Computed values

formula, space group, system, method, remark, result, measured
tetragonal CrIr3, I4/mmm, (112)-oriented surface, r2SCAN, "on (112), with the saddle 0.17 eV below the gas", ΔE‡_diss from H2O(g) (r²SCAN) 0.00 eV, -
tetragonal RhPdCu2ZnAl3, P4mm, (110)-oriented surface, RPBE, -, Ead of H using RPBE -0.19 eV, -
trigonal U4Zr5C9, P-3m1, -, r2SCAN, -, largest atom-resolved magnetic moment 0.89 μ_B; net magnetization 0.00 T; abs((N_↑ − N_↓)/(N_↑ + N_↓)) at EF 0.00 %; energy by which FM order is favored over the best competing order -18 meV per magnetic atom, -
Rh5Bi8, P-1, (10-1) surface, r2SCAN+rVV10, -, surface energy 0.71 J/m^2, -
orthorhombic Hf2Nb3AlSi2As, Pnma, -, r2SCAN, -, magnetic moment 0.00 Bohr magnetons per atom, -
YNi3Al4O12, Im-3, "neutral O vacancy, O-rich", r2SCAN, -, defect formation energy 3.09 eV, -
orthorhombic BeSi3O7, Aem2, -, HSE06, -, ΔHf -2.89 eV atom⁻¹, -
PdO, Fm-3m, -, HSE06, -, computed Eg (direct) 2.49 eV, PdO (P42/mmc): band gap 1.0 eV
Ir5Si4, P-1, (100) surface, r2SCAN, -, WF 4.99 eV, -
monoclinic Ti2GeSi3, C2, (11-1)-oriented surface, r2SCAN, -, surface energy 1.69 J/m^2, -
TlCu3Al4O12, Im-3, -, r2SCAN, -, K0 229 GPa, -
tetragonal Mg4NiRh6As6, P42/mmc, -, r2SCAN, -, density 7.77 g/cc; energy relative to the most stable decomposition products 6 meV/atom; cohesive energy of the solid 4.27 eV atom⁻¹; DOS at EF 0.36 per eV per atom, -
orthorhombic MgZnO2, Pmc21, -, HSE06, -, computed bandgap energy 3.84 eV, "MgZnO2 (alloy, P63mc): band gap 4.5 eV (film)"
FeRuPtGe, Pmn21, -, r2SCAN, -, largest atom-resolved magnetic moment 3.22 μ_B; net magnetization 0.85 T; abs((N_↑ − N_↓)/(N_↑ + N_↓)) at EF 19 %; energy by which FM order is favored over the best competing order 92 meV per magnetic atom, -
Y3Cu4Si4, Immm, -, r2SCAN, -, density 5.71 g/cc; energy relative to the most stable decomposition products 13 meV/atom; cohesive energy of the solid 4.91 eV atom⁻¹; DOS at EF 0.20 per eV per atom, -
orthorhombic Ba2SrAs4, Fdd2, -, r2SCAN+rVV10, -, magnetic moment 0.00 Bohr magnetons per atom, -
Ba2CuWO6, I4/mmm, -, r2SCAN+U, -, rigidity modulus 64 GPa; modulus of elasticity in tension 166 GPa, -
monoclinic Cd14SnSe16, Cm, -, r2SCAN+rVV10, -, magnetic moment 0.00 Bohr magnetons per atom, -
tetragonal Ba4La4Cu4Ti4O23, P4/mmm, -, r2SCAN, -, magnetic moment 0.00 Bohr magnetons per atom, -
tetragonal Sr2CrRuO8, I-4m2, -, r2SCAN, -, largest atom-resolved magnetic moment 0.79 μ_B; net magnetization 0.00 T; energy by which FM order is favored over the best competing order -5 meV per magnetic atom, -
tetragonal Cu6NbO8, I422, -, r2SCAN, -, computed bandgap energy 0.00 eV, -
BC8 tin, -, -, PBEsol, -, cell volume per atom 31.4 A^3/atom, "Sn (I41/amd): volume 27.06 Å³/atom (298 K, diffraction)"
tetragonal Mg6SbPN2, P4/mmm, -, r2SCAN, -, magnetic moment 0.00 Bohr magnetons per atom, -
trigonal YPtAsO6, P-31c, "(10-12)-oriented surface, on: cation", r2SCAN, -, energy change upon NH3 adsorption on a metal or metalloid ion -2.41 eV, -
cubic Ni16VSi7O32, P-43m, -, r2SCAN+U, -, cell volume per atom 9.4 A^3/atom, -
monoclinic Zr2SnO5, C2/c, -, HSE06, -, computed Eg (direct) 3.56 eV; computed SOC-corrected band gap 3.34 eV; density 5.84 g/cc; energy relative to the most stable decomposition products 33 meV/atom, -
tetragonal PaNiRhGa2, P4/nmm, -, r2SCAN, the magnetic order is undecided, magnetic moment 0.15 Bohr magnetons per atom, -
trigonal Sc2Ge2Te5, P-3m1, -, G0W0@r2SCAN (with r2SCAN's spin-orbit coupling added), -, "minimum vertical band gap from one-shot GW with spin-orbit coupling 0.87 eV; computed Eg,dir − Eg (G0W0+SOC) 0.00 eV", -
La3CBi, Cmmm, (021) surface, r2SCAN, -, surface energy 0.66 J/m^2, -
rhombohedral barium orthovanadate, R-3m, -, DD-RSH-CAM with spin-orbit coupling, -, "computed bandgap difference (lowest direct − fundamental, DD-RSH-CAM) 0.17 eV", -
tetragonal CuTiRuO6, P42nm, -, r2SCAN, -, density 5.55 g/cc; energy relative to the most stable decomposition products 52 meV/atom; cohesive energy of the solid 5.19 eV atom⁻¹; DOS at EF 0.17 per eV per atom, -
Rb2Ba2Mn3TeO12, P-3m1, -, r2SCAN+U, -, cell volume per atom 14.8 A^3/atom, -